Formula & Symmetry & System & experiment & Method & Remark & Result \\
\hline
Mn2O3 & No. 12 & - & Mn2O3 (Pbca): ordered moment 3.5 μB (for Mn, 2 K, neutron powder diffraction) & r2SCAN+rVV10 & - & largest atomic moment 3.09 μB; magnetisation 0.00 T; lead of parallel spins over the best other order -19.2 meV per magnetic atom \\
IrW2Te4I3 & No. 149 & - & - & r2SCAN+D4 & - & density 8.02 g/cm³; energy above competing phases 124 meV/atom \\
Ba2As & No. 164 & - & - & the learned potential PET-MAD, at its own relaxed structure and not DFT's & - & volume, as a learned potential alone relaxes it 53.45 Å³ per atom; formation energy, as a learned potential alone relaxes it -1.122 eV per atom; energy above rivals, as a learned potential alone relaxes it 28 meV per atom \\
RbNaCdO2 & I-4m2 & - & - & r2SCAN meta-GGA & - & volume 18.6 Å³ per atom \\
TaCo2B4 & No. 71 & - & - & r2SCAN meta-GGA & - & density 9.72 g/cm³; cohesive energy 6.50 eV/atom; states at Fermi level 0.24 per eV per atom \\
ordered Sr0.8Ca0.2O & No. 87 & - & - & HSE06 hybrid DFT & - & theoretical least direct gap 4.98 eV; density 4.75 g/cm³ \\
Y(BH4)Br2 & No. 23 & - & - & G0W0 from r2SCAN & - & theoretical excess of the least direct gap over the band gap by G0W0, before the exciton 0.22 eV \\
Pr6Fe13Cu & No. 140 & - & - & r2SCAN meta-GGA & - & volume 18.9 Å³ per atom \\
Lu2GeO5 & No. 36 & - & - & HSE06 hybrid DFT & - & volume 13.1 Å³ per atom \\
Ba2NiF6 & No. 139 & - & - & r2SCAN+U & - & density 5.54 g/cm³; energy above competing phases -1 meV/atom \\
LaPO4 & P6422 & - & LaPO4 (P21/c): optical gap 8.0 eV (host exciton creation energy near 10 K) & HSE06 hybrid DFT & - & theoretical band gap 7.04 eV \\
CeRhPt2 & No. 123 & - & - & r2SCAN meta-GGA & - & theoretical band gap 0.00 eV \\
ErMoO4 & P4/nmm & - & - & HSE06 hybrid DFT & 4f levels left out & theoretical least direct gap 3.06 eV \\
BaPbBr4 & No. 2 & - & - & HSE06 hybrid DFT & - & theoretical least direct gap 4.50 eV \\
CrB-type ScGa & - & - & - & r2SCAN meta-GGA & - & magnetic moment 0.10 μB per atom \\
KSmAu4 & F-43m & - & - & r2SCAN meta-GGA & - & volume 21.8 Å³ per atom \\
GdBO3 & No. 11 & - & GdBO3 (C2/c): saturation moment per atom 1.32 μB (powder, 2 K, magnetisation saturated in 9 T) & r2SCAN meta-GGA & - & magnetic moment 0.00 μB per atom \\
Eu3Ge4 & No. 71 & - & - & GGA-PBE & - & volume 25.1 Å³ per atom \\
PdB & No. 194 & (11-20) slab & - & r2SCAN meta-GGA & - & work function 4.93 eV \\
Cu2SiS3 & Cmc21 & - & - & r2SCAN meta-GGA & - & magnetic moment 0.00 μB per atom \\
Ra2PbO4 & No. 62 & - & - & r2SCAN meta-GGA & - & volume 20.9 Å³ per atom \\
Li3Mn7Cu3P7 & Cm & - & - & r2SCAN meta-GGA & - & density 4.14 g/cm³; cohesive energy 3.68 eV/atom; states at Fermi level 0.226 per eV per atom \\
AgLuS2 & No. 14 & - & - & r2SCAN meta-GGA & - & formation energy -1.50 eV per atom \\
pseudocubic CdIn2Se4 & - & - & - & r2SCAN+rVV10 & - & formation energy -0.71 eV per atom \\
Ni2NbAl & No. 225 & - & - & GGA-PBE & - & volume 13.5 Å³ per atom \\
Gd2BeO4 & No. 62 & - & - & r2SCAN meta-GGA & - & volume 13.5 Å³ per atom \\
Mn2CuGa & No. 129 & compare: mixture & - & LDA against the same mixture & - & energy in LDA above the mixture of its competing phases -59 meV per atom \\
NaLi2As & No. 225 & - & - & PBEsol, Reuss's bound at 300 K & - & Reuss bulk modulus at 300 K by PBEsol 31.4 GPa \\
BiIrSe2S & Pnma & - & - & r2SCAN+rVV10 & - & density 9.02 g/cm³; energy above competing phases 38 meV/atom; cohesive energy 4.14 eV/atom \\
PmZnSbO & No. 129 & - & - & HSE06 hybrid DFT & 4f levels left out & theoretical band gap 0.84 eV \\
CaNi3ZnGe & P-62m & - & - & r2SCAN meta-GGA & - & magnetic moment 0.00 μB per atom \\
Ni(OH)2 & P-3m1 & - & density 3.97 g/cm³ (β) & r2SCAN meta-GGA & - & density 4.01 g/cm³; energy above competing phases 5 meV/atom; cohesive energy 4.10 eV/atom \\